Simulation summary

Si2CGe in R3m, P substituting for Si (next to 1 Ge and 3 Si), 1 in 14 | r²SCAN | mean density of states in a window of roughly ±0.4 eV centred on E_F 0.160 states/eV per atom
Al₂O₃ in #160 | PET-OMAD-S (machine-learned potential) | volume 9 Å3/atom; vs lab value: Al2O3 (R-3c): volume 8.49 Å³/atom (298 K, diffraction)
TiPtSi(001) surface in #62, slab thickness = 3.7 Å | PW91 (remark: doubtful: it includes the strain energy of another functional's geometry) | surface energy σ 2.2 J/m²
half-Heusler MnCoTe, nickel replacing cobalt, site fraction 1/8 | GGA-PBEsol | mean density of states in a window of roughly ±0.4 eV centred on E_F 0.388 states/eV per atom | electron spin polarization in an energy window around E_F 92.54 % | cell spin magnetic moment 33 μ_B | largest local magnetic moment (spin contribution) 3.523 μ_B
ordered FeS₀.₅Se₀.₅ in #99 | rev-vdW-DF2 | volume 17 Å3/atom
ordered InTe₀.₅Se₀.₅, isolated sheet | PBE0@PBE (remark: doubtful) | conduction band minimum below the vacuum level 3.7 eV
thortveitite-type In2Ge2O7 in C2/m, (110) surface, 10.5 Å film | PBE0@PBE | conduction band minimum below the vacuum level 5.1 eV
Cu2OSe in C2 | DFT-LDA | a-axis length 4.446 Å | lattice parameter b 4.427 Å | unit cell dimension c 5.759 Å
ordered K₀.₅Na₀.₅SbO₃ in #146, neutral vacant antimony site (site 1 of 2), calculated in a cell of 30 atoms | HSE06@PBE (remark: doubtful) | computed maximum bandgap in the neighbourhood of the Fermi energy 1.699 eV
ordered Mg₀.₂₅Cd₀.₂₅Zn₀.₅O(010) surface in #38, slab thickness = 7.9 Å | r²SCAN | mean nearest-neighbor separation 1.910 Å | z_max − z_min of the slab's atomic positions 6.917 Å | minimum atomic pair distance r_min 1.867 Å
BaAg₂TiSe₄(001) surface in #23, slab thickness = 8.4 Å | GGA-PBEsol | ionization potential 5.5 eV
BiPd in P63/mmc, (10-10) surface, 11.2 Å film | PW91 (remark: doubtful: it includes the strain energy of another functional's geometry) | surface energy σ 0.7 J/m²